DFT results

Dy3InN (space group Pm-3m), (110) surface / r2SCAN / surface energy γ 1.5 J m⁻²
rhombohedral Zr₃N (space group R3̄c, #167), dilute-limit Y incorporation / r2SCAN / enthalpy of solution of Y 0.69 eV / ΔH_sol(Y) at saturation 0.69 eV / Y solute misfit volume ΔV 5.3 Å3
rhombohedral Ca₃SnSe₄ (space group R3̄m, #166), (0001)-oriented surface / band alignment in G0W0 (on r²SCAN's bands) / E_vac − E_VBM at the G0W0 level 5.33 eV / one-shot GW electron affinity at the most stable facet 2.83 eV
orthorhombic AlIrO₄ (space group Cmmm, #65) / r2SCAN / volume 10 Å^3/atom
monoclinic Sc₆GeS₃ (space group P2₁/m, #11) / r2SCAN / density 3.67 g/cm³ / ΔE vs. competing phases 57 meV per atom / cohesive energy of the solid 5.15 eV atom⁻¹ / density of states at the Fermi level 0.68 per eV per atom
Li3MnCr2O6 (space group P-1) / r2SCAN / formation energy -2.3 eV atom⁻¹
RaAg2GeS4 (space group I-42m), neutral Ag vacancy / r²SCAN+rVV10 / total magnetic moment change ΔM upon vacancy formation 0.00 μB
hexagonal ThAl₃ (space group P6₃/mmc, #194) / r2SCAN / bulk modulus B0 89 GPa
monoclinic manganese(II) tungstate (space group P2/c, #13) / r²SCAN+U+rVV10 / volume 11 Å^3/atom [observed: volume 11.58 Å³/atom (diffraction)]
tetragonal Ga₁₆Ge₇SiS₈ (space group I4̄, #82), (114)-oriented surface / r2SCAN / surface energy γ 0.7 J m⁻²
hexagonal CaRh₃B₂ (space group P6/mmm, #191) / r2SCAN / bulk modulus B0 207 GPa
triclinic Ba₂NbO(PO₄)₂F (space group P1, #1) / r2SCAN / density 3.83 g/cm³ / ΔE vs. competing phases 26 meV per atom / cohesive energy of the solid 5.93 eV atom⁻¹